compound  space group  system  theory  remark  result  expt.
strontianite (SrCO3)  Pnma, orthorhombic  -  SCAN  -  atomic volume 12.7 Å³ per atom  volume = 12.76 Å³/atom (diffraction)
rock-salt TiC  Fm-3m  -  BLYP  -  cell parameter a 4.380 Å  a = 4.327 Å (fcc, X-ray diffraction)
B2 YIr  -  -  HSE06  -  ΔE_f -0.76 eV atom⁻¹  formation enthalpy = -132 kJ/mol (powder, direct synthesis calorimetry at 1473 K)
KEuPSe4  P21/m  -  LAK  -  cell parameter a 7.020 Å; lattice constant b 7.038 Å; unit-cell parameter c 8.950 Å; lattice angle β 106.83 degrees  a = 6.847, b = 6.952, c = 9.044 Å (crystal structure refinement, on the paper's own axes)
InSb2Se4Br  C2/m  on the r2SCAN+rVV10 structure  TASK  -  calculated band-gap energy 1.76 eV  band gap = 1.35 eV (UV-vis diffuse reflectance)
CsInTe2  C2/c  -  RPBE  -  cell parameter a 13.023 Å; lattice constant b 13.024 Å; unit-cell parameter c 18.955 Å; lattice angle β 99.92 degrees  -
CuAl2-type Zr2Ni  -  -  r2SCAN+D4  -  atomic volume 18.2 Å³ per atom  volume = 18.47 Å³/atom (diffraction)
zinc-blende MnS  -  -  vdW-DF2  without LO-TO splitting  ω_max(Γ) 260 cm⁻¹  MnS (rock salt, Fm-3m): highest zone-centre phonon = 185 cm⁻¹ (infrared reflectance)
triclinic Fe2B2O5  P-1, triclinic  -  rev-vdW-DF2  -  ΔE_f -1.82 eV atom⁻¹  -
L12 ZrRh3  Pm-3m, cubic  -  optB88-vdW  -  atomic volume 15.5 Å³ per atom  volume = 14.68 Å³/atom (diffraction)
monazite LaPO4  -  at the r²SCAN equilibrium geometry  LC-ωPBE  -  calculated smallest direct band-gap energy E_g,dir 13.36 eV  band gap = 8.7 eV
cubic NiO  -  -  PBEsol  without LO-TO splitting  ω_max(Γ) 357 cm⁻¹  highest zone-centre phonon = 399 cm⁻¹ (at room temperature, by infrared reflectivity, on a single crystal)
orthorhombic CaZn2  Imma, orthorhombic  -  PBEsol  -  effective isotropic shear modulus μ 26.8 GPa; effective isotropic Young modulus Y 68.4 GPa; Poisson coefficient ν in the isotropic approximation 0.279; elastic stiffness constant C11 117 GPa; elastic stiffness constant C12 15.1 GPa; elastic stiffness constant C13 36.7 GPa  -
tetragonal Pb3O4  -  -  PBE  -  calculated smallest direct band-gap energy E_g,dir 1.20 eV  -
cubic Mn3Al2Si3O12  Ia-3d, cubic  -  revTPSS  -  atomic volume 9.9 Å³ per atom  volume = 9.78 Å³/atom (156 K, diffraction)
layered LiCoO2  R-3m, rhombohedral  -  r2SCAN0  -  elastic stiffness constant C33 266 GPa; elastic stiffness constant C44 73.1 GPa; elastic stiffness constant C66 170 GPa  -